DFT results

Q: What does r2SCAN give for Ruddlesden-Popper Ba2SnO4 (+1.5% uniaxial deformation along [100])?
A: The volume is 16.6 Å³ per atom.
In experiments on unstrained Ba2SnO4 (I4/mmm), the volume is 16.17 Å³/atom (diffraction).